Simulation summary

Calculations on V₂InRb₃O₈ (P3̄m1) (gap: HSE06, wavelength: 589, thickness: 500) with an independent-particle absorption spectrum (r2SCAN, shifted to HSE06's gap) yield a computed height of the onset of absorption above the band gap of 0.13 eV, a spread of the onset of absorption between polarisations of 0.06 eV, an absorption coefficient at 589 nm of 0.00 per μm, a limiting solar efficiency of a film 500 nm thick of 0.0 %, a refractive index at 589 nm of 1.88 and a birefringence at 589 nm of 0.052.

Calculations on LiH₃F₄ (R32) with DFT (PBE) yield a net moment of 0.00 μB/atom.

Calculations on IrBiCa₂O₆ (R3̄) with r2SCAN meta-GGA yield a computed least direct gap of 0.30 eV.

Calculations on YHSe (P6̄m2) with r2SCAN meta-GGA yield a computed least direct gap of 2.34 eV.

Calculations on TiOF (P4/mmm) with r2SCAN meta-GGA yield a density of 4.29 g/cm³, an energy above competing phases of 0 meV/atom, a cohesive energy of 6.18 eV/atom and a states at Fermi level of 0.38 per eV per atom. In experiments on TiOF (rutile, P42/mnm), the density is 4.22 g/cm³ (X-ray density, X-ray cell).

With HSE06 hybrid DFT, we obtain for BaSi₂O₂N₂ (Pbcn) a computed band gap of 4.47 eV. In experiments on BaSi2O2N2 (phase not stated), the band gap is 6.6 eV.

Calculations on LiBF4 (I41/a) with HSE06 hybrid DFT yield a computed least direct gap of 10.87 eV, a density of 2.10 g/cm³ and an energy above competing phases of 45 meV/atom. When LiBF4 (orthorhombic) is measured, the density is 1.967 g/cm³.

Calculations on high-temperature Ti₃Na₂Cl₈ with DFT (PBE) yield a volume of 23.5 Å³/atom. When it is measured, the volume is 24.20 Å³/atom (diffraction).